First-principles data

Q: What does GGA-PBE give for NdFe12B6 (R-3m)?
A: The ΔHf is -0.3 eV per atom.

Task: estimate the r²SCAN result for tetragonal NbRh (No. 123).
Answer: theoretical density 10.40 g cm⁻³, average nearest-neighbor distance 2.787 Å, cell length a 2.848 Å, lattice parameter c 3.853 Å and mean bond length between the Rh site and its 14 nearest neighbours 2.957 Å
In the lab, it shows a = 2.842, c = 3.809 Å (diffraction).